compound & symmetry & method & volume [Å³ per atom] & experiment \\
\hline
Th2Ni2Pd & P4/mbm & r2SCAN meta-GGA & 19.8 & - \\
CaCoSi2 & P21/m & r2SCAN meta-GGA & 16.4 & - \\
Sr2Mn2O5 & Pbam & r2SCAN+U & 12.6 & volume 12.58 Å³/atom (diffraction) \\
MnFe2Co & Fm-3m & r2SCAN meta-GGA & 12.1 & - \\
FeAl6Sn2 & P-62m & r2SCAN meta-GGA & 18.3 & - \\
Fe3Si2 & R-3m & r2SCAN meta-GGA & 12.7 & - \\
K2HgSe2 & I4/mmm & r2SCAN meta-GGA & 38.0 & - \\
Pd5TlSe & P4/mmm & r2SCAN meta-GGA & 17.0 & - \\
Sm3IrGe2 & Pnma & r2SCAN meta-GGA & 24.4 & - \\
DyMgIn & P-62m & r2SCAN meta-GGA & 25.1 & - \\
calcium hexaaluminate & P63/mmc & r2SCAN meta-GGA & 9.1 & - \\
ZnGaAsS & R3m & r2SCAN+rVV10 & 21.0 & - \\